Computed values

- monoclinic ordered SbSe₀.₅S₁.₅ [Cm, monoclinic]: MS1 electron effective mass 0.29 m_e
- orthorhombic NbMo₅ [Cmmm, orthorhombic], on the lattice of VMo5: HISS (remark: doubtful: the k-mesh, or the interpolation on it, may be too coarse) density of electronic states g(E) within roughly 0.2 eV on either side of the Fermi level 0.397 states/eV per atom
- rhombohedral GaAl₆P₄As₃ [R3m, rhombohedral], +2% biaxial strain in the (11-20) plane: HSE06 hybrid DFT computed energy gap 1.9 eV
- B3 beryllium selenide, +1.2% biaxial strain in the (111) plane: SevenNet-l3i5 (machine-learned potential) (remark: without LO-TO splitting) highest-frequency Γ mode without LO–TO splitting 469 1/cm [measured: BeSe (F-43m): highest zone-centre phonon = 501 cm⁻¹ (film, Raman scattering)]
- trigonal TiSnTaS₆ [P3m1, trigonal]: r²SCAN+rVV10 softest optical mode frequency at q = 0 (negative if unstable) 22.69 1/cm
- half-Heusler TiCoAs [F-43m], at 12 GPa: WC computed minimum vertical band gap 2.198 eV
- tetragonal ordered Cs₀.₅Rb₁.₅S [P-4m2, tetragonal]: HSE03 computed energy gap 2.6 eV
- tetragonal Sn₂C [I-4m2, tetragonal]: WC computed energy gap 0.0 eV